SnAgIn in P4/nmm | N12 | calculated band gap E_g: 0.00 eV
NaSbOCl4 in C2/m | LDA | calculated band gap E_g: 0.85 eV
Zr3SSe5 in P3m1, +2% biaxial strain in the (0001) plane | HSE06+D3(BJ) | calculated band gap E_g: 0.77 eV
Pb2CdSnTe4 in R-3m | HSE06 | calculated band gap E_g: 0.55 eV
PdInSb in Fmmm, on the lattice of AgInSb | SG4 | calculated band gap E_g: 0.00 eV
wolframite-type MgWO4 in P2/c | HSE06 | calculated band gap E_g: 4.95 eV [measured: band gap 4.06 eV (wolframite, monoclinic)]
Cd4SeTe3 in Pm | TPSSh | calculated band gap E_g: 1.25 eV
YSc2In2N5 in R-3m, -2.25% biaxial strain in the (0001) plane | AM05 | calculated band gap E_g: 1.05 eV
Ti4CAs2N in P-3m1, on the lattice of Ti4CSb2N | HSEsol | calculated band gap E_g: 0.00 eV
ordered Rb0.5K0.5Ba0.5Sr0.5Br3 in R3, on the lattice of RbKBaSrI6 | HSE06 | calculated band gap E_g: 5.19 eV
ordered YTe0.5Se0.5 in P4mm | HSE06 | calculated band gap E_g: 0.00 eV
YAg in Cmcm | HSE06 | calculated band gap E_g: 0.00 eV [measured: YAg (B2 (CsCl type), Pm-3m): band gap 0 eV (a metal, no gap)]